- Ti<sub>3</sub>SiO<sub>8</sub> in C222, #21: PET-MAD-S 1.6 (machine-learned potential) atomic volume 10.6 Å3/atom
- Fe<sub>5</sub>ZnO<sub>8</sub> in F-43m, #216, neutral v<sub>Fe</sub> center (4-fold site), 28 atoms per supercell: DFT (PBEsol) (remark: doubtful) electronic density of states near the Fermi level (within about 0.4 eV) 0.850 states/eV per atom
- InGa<sub>5</sub>P<sub>6</sub> in P1, #1, neutral v<sub>P</sub> center (site 3 of 6), 24-atom supercell, referenced to the pure elements: SevenNet-l3i5+D3(BJ) (machine-learned potential) defect formation enthalpy ΔH<sub>f</sub> 2.81 eV
- W<sub>3</sub>Ge<sub>2</sub>Si<sub>4</sub> in C2/m, #12, (100) face, film thickness 6.0 Å: DFT (PBEsol) specific surface energy 2.66 J/m^2
- Sr<sub>2</sub>CoH<sub>6</sub> in Fm-3m, #225, Bi<sub>Sr</sub> center, 1 out of 8: DFT (PBEsol) electronic density of states near the Fermi level (within about 0.4 eV) 0.199 states/eV per atom
- MgHgCd<sub>2</sub>Te<sub>4</sub> in I-4, #82: r2SCAN meta-GGA (remark: doubtful: it includes the strain energy of another functional's geometry) formation enthalpy -0.58 eV per atom
- ordered W<sub>0.5</sub>Mo<sub>0.5</sub>Te<sub>2</sub> in Cm, #8, 2D form, 3 monolayers: AM05 (remark: doubtful) ionization energy 4.72 eV
- hexagonal-diamond Ge, (10-10) face, 6.9 Å layer with hydrogen surface passivation: DFT (PBE) ionization energy 4.45 eV
- 1T-HfSe2 in P-3m1, sheet, 3 layers: r2SCAN meta-GGA theoretical min. direct gap 1.708 eV; vs expt.: bulk HfSe2 (1T, P-3m1): smallest direct gap = 2.02 eV (reflectivity)
- CuCrSe2 in R3m, (11-20) surface, 7.3 Å film: DFT (PBE) (remark: doubtful) electronic density of states near the Fermi level (within about 0.2 eV) 0.205 states/eV per atom, spin polarization near the Fermi level 99.99 %
- ScTiN2 in Pmmn: DFT-LDA formation enthalpy -2.35 eV per atom
- Sc2Sb2SeTe5 in Cm, (010) surface, 6.0 Å film: DFT (PBEsol) specific surface energy 0.57 J/m^2
- LiNbO3-type MnTiO<sub>3</sub>: PBEsol+U (remark: not the ground state) atomic volume 10.8 Å3/atom; vs expt.: MnTiO3 (R-3): volume = 10.89 Å³/atom (diffraction)
- Sb<sub>2</sub>Te<sub>3</sub> in Pnma, #62, 2D form, 1-layer: DFT-LDA ionization energy 4.87 eV
- GaAlAsSb in R3m, #160, neutral As<sub>i</sub> center, 28 atoms per supercell: DFT (PBE) (remark: doubtful: the moment doesn't fit the electron count, so bands are partly filled on this k-mesh) theoretical largest spacing between adjacent energy levels near the Fermi level 0.301 eV, theoretical E<sub>LUMO</sub> − E<sub>HOMO</sub> 0.000 eV
- ZrSnS<sub>2</sub>Se<sub>2</sub> in P2/m, #10: r2SCAN+D3(BJ) (remark: doubtful) electronic density of states near the Fermi level (within about 0.4 eV) 0.092 states/eV per atom
- AlNbO<sub>4</sub> in Cmmm, #65: HSE06 hybrid DFT theoretical E<sub>g</sub> 2.88 eV
- HfZr<sub>2</sub>Se<sub>6</sub> in P-3m1, #164, Bi<sub>Zr</sub> center, 1 out of 8: PBE+D3(BJ) theoretical E<sub>LUMO</sub> − E<sub>HOMO</sub> 0.000 eV
- 1T-Nb<sub>2</sub>CS<sub>2</sub>, 2D form, 1-layer: PBE+D3(BJ) electron work function 5.54 eV
- rhombohedral BaTiO<sub>3</sub>: PBEsol+U (remark: doubtful: this method may have relaxed the cell to another structure than the given one) atomic volume 12.8 Å3/atom; vs expt.: volume = 12.84 Å³/atom (diffraction)
- YAlO3, (11-20) film, about 11 Å thick: HSE06@PBE theoretical E<sub>g</sub> 5.62 eV
- chalcopyrite ZnSiAs2 in I-42d: DFT (PBEsol) theoretical min. direct gap 1.029 eV; vs expt.: smallest direct gap = 2.13 eV (chalcopyrite, 300 K, A transition, pseudodirect material)
- α-NiS, (10-10) face, film thickness 5.9 Å: DFT (PBEsol) specific surface energy 0.53 J/m^2
- Ga<sub>2</sub>BAs<sub>3</sub> in P3m1, #156, (11-20) face, film thickness 3.9 Å: DFT (PBEsol) E<sub>vac</sub> − E<sub>CBM</sub> 3.82 eV
- alpha-SrSi<sub>2</sub>, (001) face, film thickness 6.6 Å: r2SCAN+D3(BJ) specific surface energy 1.07 J/m^2
- HfZr in P-6m2, neutral Zr vacancy, 36-atom cell: DFT (PBE) electronic density of states near the Fermi level (within about 0.4 eV) 0.940 states/eV per atom
- Mg<sub>2</sub>CdZnO<sub>4</sub> in P4mm, #99: DFT (PBE) a-axis length 3.130 Å, cell length c 9.011 Å
- Te in P4/mmm, #123: r2SCAN meta-GGA electronic density of states near the Fermi level (within about 0.4 eV) 0.570 states/eV per atom
- cristobalite SiO<sub>2</sub> in P4<sub>1</sub>2<sub>1</sub>2, #92: DFT (PBEsol) a-axis length 5.014 Å, ρ<sub>calc</sub> 2.276 g/cm³, mean nearest-neighbour (NN) spacing 1.630 Å, shortest interatomic distance 1.630 Å; vs expt.: a = 4.969, c = 6.926 Å (powder, 303 K, diffraction), density = 2.3 g/cm³ (cristobalite, listed as specific gravity)
- ordered Hf<sub>0.5</sub>Ti<sub>0.5</sub>Si in R-3m, #166, Nb<sub>Ti</sub> center, 1 out of 8: DFT (PBE) electronic density of states near the Fermi level (within about 0.4 eV) 0.296 states/eV per atom
- BiSbSe<sub>3</sub> in R3m, #160, 2D form, 1-layer: DFT (PBE) ionization energy 5.66 eV
- Y<sub>2</sub>ScSb<sub>3</sub> in Immm, #71: DFT-LDA electronic density of states near the Fermi level (within about 0.4 eV) 0.189 states/eV per atom